DFT results

| crystal | space group | system | theory | remark | result | observed |
|---|---|---|---|---|---|---|
| Y8Rh3Pt21 | No. 225 | - | r2SCAN | - | mean atomic volume 17.1 Å^3/atom | - |
| GdIn17GeSe8S9 | No. 160 | - | HSE06 | - | computed band gap 0.99 eV | - |
| Li3VO4 | I-42m | - | DD-r2SCANH | - | computed band gap 7.54 eV | Li3VO4 (Pmn21): optical gap 3.87 eV (single crystal, UV-visible transmission edge) |
| Ti4Au2SiN2 | No. 194 | - | r2SCAN | - | total magnetic moment per atom 0.00 μ_B/atom | - |
| Mg5TeSe3S | P21 | - | r2SCAN | - | ε_elec from r2SCAN 4.35 | - |
| Sc5Ru3 | No. 123 | (001)-oriented surface | r2SCAN | on the first side of (001), C next to Sc, H to Ru and Sc | adsorption energy ΔE_ads of CH4 dissociated into neighboring fragments, calculated with r2SCAN -0.60 eV | - |
| NaMg2GaTe4 | No. 62 | - | r2SCAN+rVV10 | - | bulk modulus K 15 GPa | - |
| TiOI2 | Cmc21 | - | r2SCAN | - | crystal density 2.91 g/cm^3; ΔE vs. competing phases 52 meV atom⁻¹; E_coh 4.26 eV/atom | - |
| ZnIn2As2Te | No. 156 | (01-13)-oriented surface | r2SCAN+rVV10 | - | surface energy 0.68 J/m² | - |
| Sr4LaAsSe4 | No. 139 | - | r2SCAN+rVV10 | - | ΔEf -2.26 eV/atom | - |
| Ba2CuS3 | No. 71 | (110)-oriented surface | r2SCAN+rVV10 | - | surface energy 0.59 J/m² | - |
| GaAl3Sb2As2 | No. 5 | - | r2SCAN+rVV10 | - | ΔEf -0.38 eV/atom | - |
| Rb3Rh2I9 | No. 194 | - | HSE06 | - | computed Eg^dir 1.73 eV; bandgap calculated with spin–orbit coupling (SOC) 1.46 eV | - |
| o'-phosphoric anhydride | - | - | r2SCAN | - | rigidity modulus 40 GPa; modulus of elasticity in tension 93 GPa | P2O5 (amorphous): shear modulus 12.1 GPa, Young's modulus 31.4 GPa |
| laitakarite (Bi4Se3) | R-3m | - | r2SCAN+rVV10 | - | mean atomic volume 30.6 Å^3/atom | volume 30.08 Å³/atom (diffraction) |
| Hg2CdTe2S | Cmc21 | - | r2SCAN+rVV10 | - | rigidity modulus 14 GPa; modulus of elasticity in tension 37 GPa | - |
| YScN2 | No. 166 | - | G0W0@r2SCAN | - | computed QP gap at the G0W0 level 1.02 eV | - |
| Nb3Sb2Te5 | No. 217 | - | r2SCAN+rVV10 | - | crystal density 8.03 g/cm^3; ΔE vs. competing phases -21 meV atom⁻¹; E_coh 4.30 eV/atom | - |
| BiIn3Te2 | No. 139 | (112)-oriented surface | r2SCAN+rVV10 | - | surface energy 0.49 J/m² | - |
| CaNbO3 | Pnma | neutral O vacancy, O-rich | r2SCAN | - | formation energy E_f 5.93 eV | - |
| Fe3Ni4Sb4 | No. 215 | elements: metals | r2SCAN | - | lowest energy change on exchanging the positions of two dissimilar atoms 0.79 eV | - |
| Er2ZnSe4 | No. 166 | - | r2SCAN | - | mean atomic volume 26.4 Å^3/atom | - |
| tungstia | No. 57 | (001)-oriented surface | r2SCAN | may be polar | surface energy 2.04 J/m² | - |
| TlTa6S4 | No. 26 | - | r2SCAN | - | total magnetic moment per atom 0.00 μ_B/atom | - |
| Ba3PbBi4O12 | No. 1 | - | r2SCAN | - | mean atomic volume 16.8 Å^3/atom | - |
| WPtAg | No. 129 | - | r2SCAN | - | crystal density 16.83 g/cm^3; ΔE vs. competing phases 54 meV atom⁻¹; E_coh 5.63 eV/atom; density of states at the Fermi level 0.40 per eV per atom | - |
| Hf7N8 | Fm-3m | - | r2SCAN | - | ΔEf -1.89 eV/atom | - |
| Ru2VSi | No. 225 | - | r2SCAN | - | rigidity modulus 149 GPa; modulus of elasticity in tension 378 GPa | - |
| Ni28Pt4Ge30BAs | No. 1 | (001)-oriented surface, no spin | r2SCAN | - | surface energy 1.18 J/m² | - |
| CuAl3O6 | R3 | - | HSE06 | - | computed band gap 2.73 eV | - |
| Sr23SiO24 | No. 8 | (100)-oriented surface | r2SCAN | - | surface energy 0.58 J/m² | - |
| Li8Sr8Mg2Ga8Al13SiN31 | No. 1 | - | r2SCAN | - | ΔEf -1.09 eV/atom | - |